Calculated properties

Formula, Symmetry, Case, experimental value, Theory, Average volume per atom [Å3/atom]
tetragonal As3Cu4PZn4, No. 107, -, -, DFT (PBEsol), 15
rhombohedral graphite (C), R-3m, at 3 GPa, C (R-3m) at ambient pressure: volume = 8.74 Å³/atom (diffraction), optPBE-vdW, 8
Mg4ZnCdS6, C2/m, at 15 GPa, -, DFT-LDA, 15
orthorhombic AsCdPSn, No. 24, ε_biax = -2% in the (100) plane, -, PET-OMAD-S (machine-learned potential), 26
triclinic F6K3Zn, No. 2, ε_biax = -3% in the (001) plane, -, r2SCAN+D3(BJ), 16
monoclinic Cu2Ga2STe3, No. 5, ε_biax = -1% in the (001) plane, -, r2SCAN+SOC, 25
trigonal N5Nb2Ru2Ta, No. 156, -, -, SevenNet-l3i5 (machine-learned potential), 11
tetragonal CaInNY2, No. 123, -, -, DFT (PBEsol), 22